DFT results

1. half-Heusler MnPtSn [F-43m]: vdW-DF-cx net magnetic moment μ 1.20 Bohr magnetons per atom; vs measured: saturation moment per atom = 1.17 μB (C1b)
2. AgBiP2Se6 [#148]: rev-vdW-DF2 V/N 25.6 Å³/atom; vs measured: volume = 25.30 Å³/atom (293 K, diffraction)